DFT-PBE predicts that tetragonal InTe (I4/mcm) has a bulk modulus of 20 GPa. Experimentally, it has a bulk modulus of 28.7 GPa (high-pressure diffraction).
PET-MAD-S 1.6 (machine-learned potential) gives SnSiO4 (Cmmm) (+1.5% biaxial strain in the (010) plane, other dimensions held) an elastic strain energy of 10.38 meV per atom and an average in-plane stress (tensile positive) of 10.86 GPa.
PBE+D3(BJ) predicts that CdI2-type titanium(IV) telluride (at 2 GPa) has a density of states within about 0.2 eV of the Fermi energy of 0.468 states/eV per atom, a Fermi-surface average of v_F of 4.818 10⁵ m/s, an intraband plasma frequency ω_p (isotropic average) of 3.690 eV, an intraband plasma energy for polarisation parallel to the basal plane of 4.183 eV, an ω_p ∥ c of 2.419 eV and a ρ_0λ averaged over transport directions of 18.93 10⁻¹⁶ Ω m².
DFT (LDA) predicts that AlBAs2 (Pmm2) has a theoretical lowest direct bandgap of 0.607 eV.
MS2 gives dilithium manganese silicate (Fmm2) a largest on-site spin moment of 4.318 μ_B.
WC predicts that Hf2TiN3 (P-3m1) (-1.5% biaxial strain in the (0001) plane) has a density of states within about 0.2 eV of the Fermi energy of 0.329 states/eV per atom.
revPBE+D3(BJ) gives Al2PAs (R3m) a conduction-band effective mass of 0.31 mₑ.
DFT-PBEsol gives Mo (Im-3m) a density of states within about 0.2 eV of the Fermi energy of 0.618 states/eV per atom, a Fermi-surface average of v_F of 7.959 10⁵ m/s and a structural energy difference ΔE relative to the fcc phase of -434.3 meV per atom.
B3LYP predicts that TiSn3S8 (R-3m) (on the lattice of HfSn3S8) has a theoretical band gap of 1.7 eV.
DFT (LDA) gives AlGaP2 (P-4m2) (+0.75% uniaxial strain along [001]) a volume per atom of 20 A^3/atom.
DFT-PBE gives NbTaNa2O6 (R3) (remark: doubtful) a directionally averaged hole effective mass (harmonic mean) of 3.321 mₑ.
DFT-PBE predicts that Zn3MgO4 (Cm) has a minimum distance from O to its nearest neighbors of 1.978 Å and a distance from O to its farthest first-shell neighbor of 2.016 Å.
DFT (r2SCAN) predicts that zinc blende cadmium(II) telluride (+2.4% uniaxial strain along [111], other dimensions held) has an elastic strain energy of 3.676 meV per atom and a uniaxial normal stress (compression negative) of 1.565 GPa.
DFT-PBEsol predicts that O3-VNaS2 (R-3m) (remark: not the ground state) has a lowest ω_opt(Γ) (< 0 if imaginary) of 147.8 cm-1.
LDA (VWN) predicts that caesium lead triiodide (Pm-3m) has a theoretical lowest direct bandgap of 1.168 eV.
PBE+D3(BJ) predicts that Cd2Zr2P3Cl3 (C2/m) has a volume per atom of 22 A^3/atom.
DFT-PBEsol predicts that alpha-aluminium (-1% biaxial strain in the (001) plane) has a crystallographic density D_x of 2.813 g/cm3, a mean NN distance of 2.810 Å, a minimum distance from Al to its nearest neighbors of 2.810 Å, a distance from Al to its farthest first-shell neighbor of 2.831 Å and a strain perpendicular to the (001) plane of 0.469 %. Measurements on unstrained Al (cubic, Fm-3m) find a density of 2.7 g/cm³ (293 K).
DFT-PBE predicts that Bi2SnMg (R3m) has a volume per atom of 33 A^3/atom.
DFT-PBEsol predicts that Zn2CdMgO4 (Pm) has a formation energy per atom of -1.7 eV per atom.
PET-MAD-S 1.6 (machine-learned potential) gives Ti4Si3Ge (P2/m) an arithmetic mean of the Voigt and Reuss shear moduli of 39.86 GPa, a Hill Young's modulus E_H of 108.4 GPa, an isotropic Poisson ratio (VRH) of 0.360, a polycrystalline longitudinal sound velocity of 6.118 km/s, a shear sound speed (polycrystalline) of 2.861 km/s and a Debye temperature from elastic wave velocities of 390.2 K.
PET-OMat-S (machine-learned potential) predicts that dipalladium silicide (I4/mmm) (remark: doubtful) has an elastic stiffness c44 of 40.75 GPa, an isotropic Poisson ratio (VRH) of 0.397, a polycrystalline longitudinal sound velocity of 4.876 km/s, a shear sound speed (polycrystalline) of 2.016 km/s and a Debye temperature from elastic wave velocities of 271.5 K. Measurements on Pd2Si (P-62m) find a Debye temperature of 337 K (calorimetric, low-temperature specific heat).
PET-OMAD-S (machine-learned potential) predicts that HgCdSSe (P3m1) (-3% biaxial strain in the (0001) plane, other dimensions held) has a lowest ω_opt(Γ) (< 0 if imaginary) of 16.98 cm-1.
DFT (r2SCAN) gives RuRh (C2) (+1% biaxial strain in the (010) plane) a volume per atom of 14 A^3/atom.
DFT-PBEsol gives Mg2AsCl (P3m1) (+2.4% biaxial strain in the (0001) plane) an elastic strain energy of 8.101 meV per atom and an average in-plane stress (tensile positive) of 2.293 GPa.